VOsB<sub>4</sub> [Pmma] | r2SCAN | volume 8.7 Å³ per atom
BaNiF6 [R-3m] | r2SCAN+U | volume 13.5 Å³ per atom
ZnTe | r2SCAN | volume 28.6 Å³ per atom; vs experiment: volume 28.22 Å³/atom (diffraction)
CaSn3F12 [C2/m] | r2SCAN | volume 18.4 Å³ per atom
Cu<sub>6</sub>ZnO<sub>8</sub> [Fm-3m] | r2SCAN | volume 12.2 Å³ per atom
NaNi<sub>2</sub>O<sub>4</sub> [R-3m] | r2SCAN+U | volume 10.9 Å³ per atom
TlCa<sub>2</sub>NbO<sub>6</sub> [P2<sub>1</sub>/c] | PBEsol | volume 12.8 Å³ per atom
ThMgAl<sub>44</sub>Si<sub>14</sub> [P2] | r2SCAN | volume 16.1 Å³ per atom
MgSi4C4O [P3m1] | r2SCAN+rVV10 | volume 10.2 Å³ per atom
LiSrAlN<sub>2</sub> [P2<sub>1</sub>/c] | r2SCAN | volume 12.7 Å³ per atom
ThUPt<sub>2</sub> [Pmmn] | r2SCAN | volume 23.9 Å³ per atom
HfTi<sub>2</sub>N<sub>3</sub> [Cmmm] | r2SCAN | volume 10.3 Å³ per atom
LiSr<sub>10</sub>Au<sub>3</sub>O<sub>15</sub> [Cm] | r2SCAN+rVV10 | volume 15.5 Å³ per atom
Ra<sub>2</sub>CeOsO<sub>6</sub> [P6<sub>3</sub>/mmc] | r2SCAN | volume 16.1 Å³ per atom
La<sub>2</sub>AgAlB<sub>9</sub> [I4/mmm] | r2SCAN | volume 12.4 Å³ per atom
CrVO4-type InPO4 [Cmcm] | r2SCAN | volume 12.2 Å³ per atom; vs experiment: volume 11.75 Å³/atom (diffraction)
W<sub>9</sub>TeO<sub>30</sub> [Pmma] | HSE06 | volume 13.7 Å³ per atom
Zr<sub>2</sub>MnAl<sub>3</sub> [R-3m] | r2SCAN | volume 17.5 Å³ per atom
NaBiTi<sub>2</sub>O<sub>6</sub> [I4mm] | r2SCAN | volume 12.6 Å³ per atom
Pt<sub>2</sub>ZnAl<sub>2</sub>Si [I-42d] | PBEsol | volume 16.6 Å³ per atom
UHf<sub>22</sub>SnO<sub>24</sub>N<sub>16</sub> [P1] | r2SCANh | volume 14.1 Å³ per atom
AgCSO3F3 [R-3] | r2SCAN+rVV10 | volume 13.8 Å³ per atom; vs experiment: volume 14.78 Å³/atom (100 K, diffraction)
rock-salt ScP | r2SCAN+rVV10 | volume 18.7 Å³ per atom; vs experiment: volume 18.74 Å³/atom (diffraction)
CuNbF8 [P2/c] | r2SCAN | volume 13.3 Å³ per atom
Pt<sub>7</sub>Cu<sub>3</sub>Al<sub>2</sub> [C2/m] | r2SCAN | volume 14.2 Å³ per atom
Al<sub>15</sub>Ti<sub>8</sub>IrO<sub>40</sub> [Pm] | HSE06 | volume 10.2 Å³ per atom
Si<sub>4</sub>N<sub>5</sub> [C2/m] | r2SCAN | volume 11.5 Å³ per atom
KLaSiO4 [Pnma] | r2SCAN | volume 13.9 Å³ per atom
Zn<sub>2</sub>AlSbSe<sub>2</sub> [C222] | r2SCAN | volume 25.0 Å³ per atom
Zn19S18 [P-4m2] | r2SCAN | volume 20.0 Å³ per atom
Zr<sub>13</sub>Nb<sub>3</sub>N<sub>16</sub> [Pm-3m] | r2SCAN | volume 11.8 Å³ per atom
BaSn<sub>2</sub>TeSe<sub>2</sub> [P-3m1] | r2SCAN+rVV10 | volume 31.7 Å³ per atom